Benchmark for C10H8N2O2 (C2/c)

Volume. Measurements give 9.30 Å³/atom (294 K, diffraction). Calculations give 8.78 Å³/atom with r2SCAN+rVV10.